PBE gives substitutional arsenic on the sulfur site (AsS) in GaLiS2 (space group I-42d, tetragonal) (1/16 substitution) a lattice constant a of 5.662 Å, a lattice constant c of 10.51 Å, a mean distance from the doped site to its 4 nearest neighbours of 2.554 Å and a change in volume per atom of 1.350 %.
PBEsol predicts that Pb6SSe3Te2 (space group Pm, monoclinic) has a lattice constant a of 7.569 Å, a lattice constant b of 4.365 Å and a lattice constant c of 10.69 Å.
PBE gives a neutral nitrogen vacancy defect (VN) (next to 1 Ru and 3 W) in N2RuW (space group P3m1, trigonal) (relative to the pure elements, supercell of 36 atoms) a formation energy of 0.8 eV.
optB86b-vdW predicts that monoclinic CoGe (100) (11.6 Å slab) has a density of states within about 0.2 eV of the Fermi level of 0.751 states/eV per atom.
PBE predicts that a neutral O vacancy (site 1 of 4) in AgFeMo2O8 (space group P2) (24-atom cell) (remark: not the ground state) has a largest shift of a host atom of 0.557 Å.
Experimentally, Ni (Fm-3m) has an ordered moment of 0.6 μB (for Ni, reduced to saturation at 0 K). PBE predicts that Ni has a density of states within about 0.4 eV of the Fermi level of 1.536 states/eV per atom, a spin polarisation near the Fermi level of -68.98 % and a largest spin moment on one atom of 0.657 μB.
Experiment gives bulk PtTe (R-3m) a band gap of 0 eV (a metal, no gap). WC predicts that PtTe (11-20) (space group R-3m, rhombohedral) (5.9 Å slab) has a theoretical band gap of 0.0 eV.
r2SCAN+D3(BJ) predicts that the (001) surface of CdSnO3 (space group Pnma) (8.3 Å film) has an ionization potential of 6.9 eV.
SevenNet-l3i5 (machine-learned potential) predicts that NbO8Sc2Ta (space group P1, triclinic) has a bulk modulus of 107 GPa.
HSE06@PBE gives B2NP (11-20) (space group P3m1, trigonal) (4.3 Å slab) an ionization potential of 5.9 eV.
PBE predicts that Be6SeTe5 (space group Cm, monoclinic) has a formation energy of -0.4 eV per atom.
PBE0@PBE gives ordered Sn0.5Ge0.5O2 (100) (space group Cmmm, orthorhombic) (12.9 Å slab) an ionization potential of 9.7 eV.
Experiment gives S2Sn (P-3m1) an electron affinity of 4.2 eV. r2SCAN+D3(BJ) gives a sheet of 1T-S2Sn (number of layers: 5) an electron affinity of 5.2 eV.
PBE+D3(BJ) predicts that a neutral S interstitial in InGa3Se3S (space group P3m1) (32-atom cell, from the pure elements) has a formation energy of -0.1 eV.
HSE03 gives In2NP (space group P3m1, trigonal) a theoretical band gap of 0.0 eV.
PBEsol predicts that a neutral native aluminum interstitial (Al_i) in AlN (36-atom supercell) has a largest shift of a host atom of 1.845 Å.